Compound; Symmetry; Case; measured; Functional; Remark; Result
HfTiNi2Ge2; #115; -; -; r²SCAN; -; "G 93 GPa; modulus of elasticity in tension 233 GPa"
Bi2Ti2O7; #19; -; -; r2SCAN+U; -; formation energy per atom -2.44 eV/atom
Li2PdH3; Immm; -; -; r²SCAN; -; formation energy per atom -0.40 eV/atom
Ca2Pd6B; #225; -; -; r²SCAN; -; bulk modulus 125 GPa
Li2VF6; #148; -; -; r2SCAN+U+rVV10; the magnetic order is undecided; "maximum atomic magnetic moment μ_max 0.79 μB; Js 0.12 T; energy of the lowest non-ferromagnetic order relative to the ferromagnetic state 0.0 meV per magnetic atom"
TlBi2; #65; no spin; TlBi2 (P6/mmm): band gap 0 eV (a metal, no gap); r2SCAN+rVV10; -; calculated bandgap energy 0.00 eV
HgGa2GeAs4; I-42m; -; -; HSE; -; magnetic moment 0.00 Bohr magnetons per atom
CuBe4; #87; spin-orbit: if heavy; -; linear response in r2SCAN; -; electron-phonon mass enhancement parameter λ 0.44
Cs2W3Mo3Se3S3; P-6; -; -; r2SCAN+rVV10; -; bulk modulus 38 GPa
Ac2O2(O2); C2/m; -; -; r²SCAN; -; "ρ 8.10 g/cm³; E_coh per atom 6.05 eV/atom"
BeH2; #92; -; -; r²SCAN; -; "lattice thermal conductivity along the a axis at room temperature from the Boltzmann transport equation with r2SCAN 13.11 W m⁻¹ K⁻¹; phonon thermal conductivity along b at room temperature from r²SCAN Boltzmann transport calculations 13.11 W m⁻¹ K⁻¹; κL,c(300 K) from DFT (r2SCAN) + phonon BTE 16.79 W m⁻¹ K⁻¹; phonon mean free path at 50% cumulative lattice thermal conductivity at room temperature (BTE, r2SCAN) 32.9 nm; κL (avg., isotopically pure, 300 K, r2SCAN-BTE) 14.34 W m⁻¹ K⁻¹; Γ_4ph/Γ_total of heat-carrying phonons at room temperature (r2SCAN, BTE) 33.8 %"
KB3S5; #1; gap: G0W0; -; the Bethe-Salpeter equation (on r2SCAN's bands, from G0W0's gap); -; calculated first bright exciton energy (based on the G0W0 gap) 3.72 eV